HISS gives Fe3GaGe2 (Cmmm) (remark: doubtful) an average volume per atom of 16 A^3/atom.

r2SCAN predicts that Y2O3 (C2/m) has an average volume per atom of 14 A^3/atom. Experimentally, Y2O3 (Ia-3) has a volume of 15.07 Å³/atom (298 K, diffraction).

PBEsol predicts that YScAlN3 (yttrium scandium aluminum nitride) (P3m1) (-2% uniaxial deformation along [0001]) has an average volume per atom of 11 A^3/atom.

HSE06 predicts that ordered CdSe0.75S0.25 (P-43m) has an average volume per atom of 28 A^3/atom.

r2SCAN gives LiAuTe2 (lithium gold telluride) (P3m1) an average volume per atom of 29 A^3/atom.

r2SCAN+rVV10 predicts that VTiCN (R3m) (at 5 GPa) has an average volume per atom of 9 A^3/atom.

r2SCAN+rVV10 predicts that ZrHfS3Te (P3m1) has an average volume per atom of 25 A^3/atom.

HSE06+D3(BJ) predicts that ordered Hf0.5Ti0.5Te2 (P2/m) (at a pressure of 1.5 GPa) has an average volume per atom of 25 A^3/atom.